DFT results

| formula | symmetry | case | functional | remark | result | measured |
|---|---|---|---|---|---|---|
| rhombohedral Sn2LaPbO6 | R32, rhombohedral | - | DFT-PBE | - | calculated VBM–CBM gap 0.00 eV | - |
| monoclinic ordered GeS0.5Se0.5 | P2_1/m, monoclinic | -2.4% [100] uniaxial strain, lateral dimensions fixed | DFT-PBE | - | harmonic mean of the directional hole effective masses 0.380 m_0 | - |
| NbSn3Se8 | P-6m2 | on the lattice of NbMo3Se8 | PBE+D3(BJ) | - | electronic DOS in a window of about ±0.4 eV centered on the Fermi energy 0.674 states/eV per atom | - |
| orthorhombic SnZrCa2O6 | Amm2, orthorhombic | - | SevenNet-l3i5 (machine-learned potential) | - | lowest Γ-point phonon frequency excluding acoustic modes (imaginary reported as negative) -154.8 cm⁻¹ | - |
| body-centered tetragonal In | - | - | PBE+D3(BJ) | - | Debye temperature from elastic constants 89.31 K | Debye temperature 108 K (tetragonal, 0 K, calorimetric) |
| orthorhombic Cr2Ag4O5 | Fddd, orthorhombic | - | PBE+U | - | ΔH_f -1.03 eV/atom | - |
| trigonal GaIn3Se3S | P3m1, trigonal | - | DFT (LDA) | - | ΔH_f -0.51 eV/atom | - |
| trigonal CoPtNi | P3m1, trigonal | - | DFT-PBEsol | not the ground state; doubtful | V/N 12.3 Å3/atom | - |
| monoclinic NbLiO3 | C2/m, monoclinic | +0.8% [100] uniaxial strain | MACE-MPA-0 (machine-learned potential) | - | V/N 12.7 Å3/atom | unstrained NbLiO3 (R3c): volume 10.62 Å³/atom (293 K, diffraction) |
| VPt2Se6 | C2/m | -4.5% biaxial strain in the (001) plane | PBE+rVV10L | - | electronic DOS in a window of about ±0.2 eV centered on the Fermi energy 0.494 states/eV per atom; spin polarization near the Fermi level 66.06 %; largest atomic spin magnetic moment 1.334 μB | - |
| orthorhombic YGaLuN3 | Imm2, orthorhombic | - | RPBE | - | ΔH_f -0.88 eV/atom | - |
| cubic Al3Rh | Pm-3m, cubic | - | PET-OMat-S (machine-learned potential) | - | compression modulus 139 GPa | - |
| trigonal LuYO3 | P-3m1, trigonal | under biaxial strain of +0.5% in the (0001) plane | DFT-PBEsol | - | unit-cell parameter a 3.602 Å; length of lattice vector c 11.35 Å; crystallographic density D_x 8.119 g cm⁻³; mean nearest-neighbour distance 2.232 Å; shortest Lu–X distance (X in the first shell) 2.152 Å; distance from Lu to its farthest first-shell neighbor 2.494 Å | - |
| monoclinic GaInAsP | Cm, monoclinic | under biaxial strain of -2% in the (010) plane | DFT-PBEsol | doubtful: the gap is so narrow that the bands may be inverted | electron effective mass m* 0.05 m_0 | - |
| trigonal ZnCd2Cl6 | P-3m1, trigonal | - | PBE+D4 | - | mean electronic dielectric constant ε_∞ 3.520; polarization-averaged long-wavelength refractive index 1.876; extraordinary minus ordinary refractive index -0.167 | - |
| trigonal AlAg2Co | P3m1, trigonal | at 10 gigapascals | DFT-PBE | - | electronic DOS in a window of about ±0.2 eV centered on the Fermi energy 0.596 states/eV per atom; avg. Fermi velocity v_F 4.160 10⁵ m/s; spin polarization near the Fermi level -20.12 %; largest atomic spin magnetic moment 0.830 μB | - |
| Li4CaCdSn2 | R-3m | on the lattice of Li4CaCdGe2 | DFT-PBE | - | electronic DOS in a window of about ±0.2 eV centered on the Fermi energy 0.216 states/eV per atom | - |
| elpasolite Cs2NaLaCl6 | Fm-3m | - | DFT-PBE | without LO-TO splitting | top zone-centre optical mode 264 cm⁻¹ | - |
| rhombohedral ordered RuGe0.25Si0.75 | R3, rhombohedral | - | SCAN | doubtful: the gap is so narrow that the bands may be inverted | electron effective mass m* 1.15 m_0 | - |
| triclinic V2Cu3O8 | P-1, triclinic | - | PBE+U | - | unit-cell parameter a 5.171 Å; cell parameter along the b axis 6.311 Å; length of lattice vector c 6.549 Å | - |
| hexagonal Li3P | - | - | PET-OMat-S (machine-learned potential) | - | elastic stiffness coefficient c44 24.93 GPa | - |
| Ce2CuS4 | I4/mmm | - | DFT-PBEsol | - | V/N 20.1 Å3/atom | - |
| Bi2SnTe4 | - | two-dimensional crystal | DFT-PBEsol | - | ΔH_f -0.22 eV/atom | - |
| t-ZrO2 | - | +1% [001] uniaxial strain, lateral dimensions fixed | GW (G0W0@LDA) | - | calculated lowest direct bandgap 5.875 eV | ZrO2 (tetragonal, P42/nmc): smallest direct gap 5.87 eV (film, nanostructure, 5 nm layers in Al2O3 nanolaminate, Al2O3 absorption subtracted, optical transmission and reflection) |